Crystal	Symmetry	System	Theory	Remark	Result	expt.
K₂O₆IBr	R3m	-	DFT-LDA	doubtful: it includes the strain energy of another functional's geometry	E_mix (ref. KO₃Br and KO₃I, both R3m) 16.45 meV atom⁻¹	-
Ba₄SiGe (112̄0) surface	R3̄m	13.9 Å thick	vdW-DF3-opt1	doubtful: it includes the strain energy of another functional's geometry	E_surf 0.54 J/m^2	-
LaNbMnGe₂ (100) surface	I4̄m2	4.0 Å thick	HSE12	doubtful: it includes the strain energy of another functional's geometry	E_surf 1.69 J/m^2	-
Pd2CoCuO4	P2/m	-	r2SCAN meta-GGA	-	volume 10.7 A^3/atom	-
Ti₂Nb₃N₅ (010) surface	C2/m	8.6 Å thick	r2SCAN meta-GGA	-	mean nearest-neighbour (NN) spacing 2.098 Å; separation of the film's two opposite outermost atomic planes 6.965 Å; smallest interatomic separation 2.015 Å	-
MgScNi (101̄0) surface	P6̄2m	12.1 Å thick	DFT (PBEsol)	-	theoretical energy gap 0.00 eV	-
Fe₆Ge₂P	P6̄2m	neutral Ge vacancy (V_Ge), 27-atom simulation cell	r2SCAN meta-GGA	-	density of states N(E) averaged over approximately EF ± 0.4 eV 0.507 states/eV per atom; spin polarisation in the vicinity of the Fermi level -56.24 %; net magnetic moment of the simulation cell (spin only) 39.5 Bohr magnetons; largest single-site spin moment (m_max) 2.730 Bohr magnetons	-
ScAl₂N₃	I4̄m2	Sn atom occupying an Al lattice site (Sn_Al), 1/10 substitution	HSE06 hybrid DFT	-	theoretical max. energy gap near EF 3.473 eV; theoretical highest occupied to lowest unoccupied eigenvalue gap 0.000 eV	-
Si₇C₄Ge₃	P1	neutral Li interstitial (Liᵢ), 28-atom cell, μi = μi(pure element)	DFT-LDA	doubtful: it includes the strain energy of another functional's geometry	defect formation energy 0.61 eV	-
BaCd₂ (110) surface	Imma	11.0 Å thick	PBEsol+D3(BJ)	-	work function φ 2.93 eV	-
potassium hexafluorobromate	R3̄m	Cs atom occupying a K lattice site (Cs_K), 1/8 substitution	DD-RSH-CAM	-	theoretical max. energy gap near EF 8.062 eV; theoretical highest occupied to lowest unoccupied eigenvalue gap 8.062 eV	-
Ba₄PoI₄	C2/m	Te atom occupying an I lattice site (Te_I) (5-fold site), 1/12 substitution	WC	doubtful: it includes the strain energy of another functional's geometry	substitution energy E_sub -0.47 eV	-
VRu2Zn	Fm-3m	(110) surface, 6.3 Å film	HSE06 hybrid DFT	-	theoretical energy gap 0.00 eV	-
Mg₂Rh₂Si	P4/mbm	-	DFT (PBEsol)	without LO-TO splitting	highest Γ-point phonon frequency 427 cm^-1	-
YbRu₂Ge₂ (100) surface	I4/mmm	6.3 Å thick	r²SCAN+SOC	doubtful: the average over energy may be far from the value at the Fermi level itself, and can even change the other way	density of states N(E) averaged over approximately EF ± 0.2 eV 2.611 states/eV per atom	-
YHf2N3	-	(11-20) film, about 10 Å thick (on the ordered crystal's own axes), with Sc for the outermost Y	r2SCAN meta-GGA	-	density of states N(E) averaged over approximately EF ± 0.2 eV 0.464 states/eV per atom	-
Nb₂TiSe₆	C2/m	free-standing 2D crystal, 1 ML	r²SCAN+D3(BJ)	-	work function φ 5.14 eV	-
tetragonal lead titanium oxide	P4mm	Ru atom occupying a Pb lattice site (Ru_Pb), 1/8 substitution	r²SCAN+rVV10	-	theoretical max. energy gap near EF 1.141 eV; theoretical highest occupied to lowest unoccupied eigenvalue gap 1.141 eV	-
YPtAg₂ (100) surface	I4/mmm	6.0 Å thick	HSE06 hybrid DFT	-	work function φ 3.95 eV	-
Ca4Ga2N	I41/amd	(101) surface, 9.3 Å film	HSE06 hybrid DFT	-	work function φ 2.30 eV	-
AcFBrI	-	S atom occupying a F lattice site (S_F) in a sheet, 1/9 substitution	r2SCAN meta-GGA	-	substitution energy E_sub 5.81 eV	-
Li₂RhGa	F4̄3m	-	SCAN+rVV10	-	density of states N(E) averaged over approximately EF ± 0.4 eV 0.281 states/eV per atom	-
Ag2Cu7	I4/mmm	(110) surface, 3.9 Å film	DFT (PBEsol)	-	work function φ 4.78 eV	-
Ni3V2O8	Cmce	Ti substituting for V, 1 in 4	HSE06 hybrid DFT	-	theoretical max. energy gap near EF 2.171 eV; theoretical highest occupied to lowest unoccupied eigenvalue gap 0.321 eV; net magnetic moment of the simulation cell (spin only) 11 Bohr magnetons; largest single-site spin moment (m_max) 1.713 Bohr magnetons	undoped Ni3V2O8 (Kagome staircase, commensurate antiferromagnetic state, Cmce): band gap = 2.35 eV (single crystal, 1.6 K, optical absorption)
Hf₃Zn₂In (110) surface	P4/mmm	8.5 Å thick	HSEsol	-	density of states N(E) averaged over approximately EF ± 0.2 eV 0.692 states/eV per atom	-
Mg₂Ti₄CN (112̄0) surface	P3̄m1	6.1 Å thick	r2SCAN meta-GGA	-	mean nearest-neighbour (NN) spacing 2.243 Å; separation of the film's two opposite outermost atomic planes 4.491 Å; smallest interatomic separation 1.913 Å	-
NaZnHgGaO₄	I4̄	-	r2SCAN meta-GGA	-	CBM effective mass 0.20 mₑ	-
Mg₆InGa₅ (010) surface	C2/m	19.3 Å thick	mTASK	-	density of states N(E) averaged over approximately EF ± 0.2 eV 0.332 states/eV per atom	-
BeZn₄S₅	R3m	Au atom occupying a Zn lattice site (Au_Zn) (site 1 of 4), 1/12 substitution	PBEsol+D3	-	theoretical max. energy gap near EF 1.727 eV; theoretical highest occupied to lowest unoccupied eigenvalue gap 0.000 eV	-
ScAgAs₂ (101) surface	P4/nmm	10.7 Å thick	r²SCAN+SOC	doubtful: it includes the strain energy of another functional's geometry	E_surf 1.05 J/m^2	-
Ba2Sr3InGa5	P-6m2	-	r²SCAN+SOC	-	density of states N(E) averaged over approximately EF ± 0.4 eV 0.548 states/eV per atom	-
zirconium tungstate	-	N atom occupying an O lattice site (N_O) (1-fold site) in a sheet, 1/24 substitution	HSE12s	doubtful: the cell isn't fully relaxed	theoretical max. energy gap near EF 2.328 eV; theoretical highest occupied to lowest unoccupied eigenvalue gap 2.328 eV; net magnetic moment of the simulation cell (spin only) 1 Bohr magnetons; largest single-site spin moment (m_max) 0.623 Bohr magnetons	-